{"compound": "Zr₅Hg₄C₂N₂", "space_group": "P3m1", "method": "DFT (r2SCAN)", "volume [A^3/atom]": 17}
{"compound": "Rh₅Ge₃", "space_group": "Pbam", "method": "DFT (r2SCAN)", "volume [A^3/atom]": 14}
{"compound": "La12H(NH)(NH2)3As10", "space_group": "P1", "method": "r2SCAN+D4", "volume [A^3/atom]": 22}
{"compound": "Ir₂Be₂Zn", "space_group": "P4/mbm", "method": "DFT (r2SCAN)", "volume [A^3/atom]": 11}
{"compound": "Cu₂SiO₃", "space_group": "P4₁", "method": "hybrid DFT (HSE06)", "volume [A^3/atom]": 18}
{"compound": "ZrW₂O₈", "space_group": "C2", "method": "r2SCAN+rVV10", "volume [A^3/atom]": 13, "observed": "ZrW2O8 (P213): volume = 17.44 Å³/atom (diffraction)"}
{"compound": "Heusler Au₂MnAl", "method": "DFT (r2SCAN)", "volume [A^3/atom]": 16}
{"compound": "TlYO2", "space_group": "R-3m", "method": "DFT (r2SCAN)", "volume [A^3/atom]": 17}